Simulation summary

Crystal & Space group & Functional & Result & experimental value \\
\hline
CsYZnTe3 & R3m, no. 160 & r2SCAN meta-GGA & average volume per atom 36 Å³ per atom & CsYZnTe3 (Cmcm): volume 35.46 Å³/atom (153 K, diffraction) \\
CsMnBr3 (cesium manganese bromide) & P6_3/mmc, no. 194 & r2SCAN meta-GGA & largest site-resolved magnetic moment 4.48 Bohr magnetons; μ_0M 0.00 T; energy change from FM to the most stable non-FM ordering -32 meV per magnetic atom & ordered moment 3.5 μB (CsNiCl3 type, for Mn, 4.5 K) \\
SrCuMnAsO6 & C2, no. 5 & r2SCAN meta-GGA & enthalpy of formation -1.8 eV per atom & - \\
Lu2Ni14As3 & R3m & r2SCAN meta-GGA & ρ_calc 9.86 g/cc; formation energy ΔE_cp relative to the most competing phases 82 meV atom⁻¹; cohesive energy E_c 4.66 eV per atom; Fermi-level density of states 0.68 per eV per atom & - \\
Ni4Be2Al3 & I4/mmm, no. 139 & r2SCAN meta-GGA & average volume per atom 11 Å³ per atom & - \\
MnOsN2 & Pc, no. 7 & r2SCAN meta-GGA & enthalpy of formation 0.0 eV per atom & - \\
Rb2CuAuI6 & C2/m, no. 12 & HSEsol & net magnetic moment μ 0.0 μ_B/atom & - \\
CsPb2Br2Cl3 & C2/c & GGA-PBE & ρ_calc 4.93 g/cc; formation energy ΔE_cp relative to the most competing phases 6 meV atom⁻¹; cohesive energy E_c 3.04 eV per atom & - \\
KHo2CuSe4 & Cmcm & r2SCAN meta-GGA & ρ_calc 6.15 g/cc; formation energy ΔE_cp relative to the most competing phases -12 meV atom⁻¹ & - \\
CrVF5 & C2/c, no. 15 & GGA-PBE & largest site-resolved magnetic moment 2.92 Bohr magnetons; μ_0M 0.70 T; modulus of the electron spin polarization P(E_F) 100 %; energy change from FM to the most stable non-FM ordering 9 meV per magnetic atom & saturation moment per atom 0.123 μB \\
Sn3S2I2 & C2/m, no. 12 & HSEsol & enthalpy of formation -0.4 eV per atom & - \\
LiFeSiO4 & Pc, no. 7 & r²SCAN+U+rVV10 & largest site-resolved magnetic moment 3.81 Bohr magnetons; μ_0M 0.00 T; energy change from FM to the most stable non-FM ordering -6 meV per magnetic atom & - \\
Mg2FeH6 (magnesium iron hydride) & P-3m1, no. 164 & r2SCAN meta-GGA & ρ_calc 2.32 g/cc; formation energy ΔE_cp relative to the most competing phases 129 meV atom⁻¹; cohesive energy E_c 2.65 eV per atom & Mg2FeH6 (Fm-3m): density 2.72 g/cm³ \\
Na3VO4 (sodium orthovanadate) & R3c, no. 161 & r2SCAN meta-GGA & average volume per atom 14 Å³ per atom & - \\
TlY2F7 & Cmmm, no. 65 & r²SCAN0 & net magnetic moment μ 0.0 μ_B/atom & - \\
BaZn(BF4)F3 & P2_1, no. 4 & r²SCAN+rVV10 & calculated E_gap 5.7 eV & - \\